Formula, Symmetry, System, Method, Remark, Result, experiment
Ti2CaKO6, "P4/mmm, #123", -, LDA, doubtful: it includes the strain energy of another functional's geometry, formation enthalpy -3.17 eV/atom, -
CoNiGe, "I4mm, #107", -, r2SCAN, doubtful, formation enthalpy 0.04 eV/atom, -
Co6MnTi, "P4/mmm, #123", -, PBEsol, -, average volume per atom 10.5 Å³/atom, -
Ir7Ag, Fmm2, -, PBEsol, -, calculated density 21.00 g cm⁻³; ⟨d_NN⟩ 2.688 Å; unit-cell parameter a 5.480 Å; b-axis length 8.829 Å; lattice parameter c 9.502 Å; Ir-site bond length averaged over the 12 nearest neighbours 2.728 Å, -
RhRuZr6, "I4/mmm, #139", "biaxial ε_∥ = -1.2%, (001) plane", HSE06, -, calculated E_gap 0.00 eV, -
SiTe2, I4/mcm, at 4.5 GPa, BEEF-vdW, -, density of electronic states g(E) within roughly 0.2 eV on either side of the Fermi level 0.448 states/eV per atom, -
Cs3KI4, "Cmmm, #65", -, LDA, without LO-TO splitting, top zone-centre optical mode 103 cm-1, -
Cd3Se2Te, P-3m1, -, PBEsol, -, density of electronic states g(E) within roughly 0.2 eV on either side of the Fermi level 0.271 states/eV per atom, -
Rb2SiH6, "Fm-3m, #225", -, r2SCAN+D3(BJ), -, electron effective mass m* 0.44 m0, -
AgPtIr2W4, "Pmm2, #25", "biaxial ε_∥ = -1%, (001) plane", r2SCAN, -, longest Ir–neighbour distance in the first coordination sphere 2.876 Å; (001) out-of-plane strain 0.757 %, -
CrRhAs, P-62m, spins up-up-down, HSE06, -, calculated E_gap 0.00 eV, "CrRhAs (P-62m): band gap = 0 eV (a metal, no gap)"
HfWO5, Cm, -, r2SCAN, -, formation enthalpy -2.87 eV/atom, -
AgCrTeF2, P4/mmm, spins up-up-down, r2SCAN, -, density of electronic states g(E) within roughly 0.4 eV on either side of the Fermi level 0.237 states/eV per atom; DOS spin polarization near E_F 9.54 %; maximum local spin moment 3.350 μB, -
GaYGe, "P63/mmc, #194", -, PBEsol, -, bulk modulus K 80 GPa, -
InZnAgTe3, "Cm, #8", -, LMBJ, -, calculated E_gap 0.90 eV, -
Pd6MnTi, "P4/mmm, #123", P = 10 GPa, AM05, -, net magnetization 0.52 μB per atom, -
In3GaAs3Bi, "P4/mmm, #123", -, LDA, -, density of electronic states g(E) within roughly 0.2 eV on either side of the Fermi level 0.533 states/eV per atom, -
MoTiS2Te2, "P-6m2, #187", -, optPBE-vdW, -, formation enthalpy -0.67 eV/atom, -
BaPd2Sb2, C2/m, at 3 GPa, r2SCAN, doubtful: a label or description may not fit the structure that was computed, unit-cell parameter a 6.601 Å; b-axis length 6.595 Å; lattice parameter c 11.46 Å, -
SnC12Si, "R3m, #160", -, GFN1-xTB (tight binding), -, density of electronic states g(E) within roughly 0.4 eV on either side of the Fermi level 0.211 states/eV per atom, -
NaNCO, "R-3, #148", -, rev-vdW-DF2, -, formation enthalpy -0.25 eV/atom, -
Sn2Al2AgLiSe8, "Imm2, #44", +1.5% [001] uniaxial strain, HSE06, -, calculated E_g (direct) 0.895 eV; 50th-percentile optical transition energy 5.347 eV, -
ZnCu6Ni, "P4/mmm, #123", "(001)-plane biaxial strain: +1.5%, cell clamped out of plane", optPBE-vdW, -, calculated E_gap 0.00 eV, -
Li7Al, P-1, -, r2SCAN, -, formation enthalpy -0.05 eV/atom, -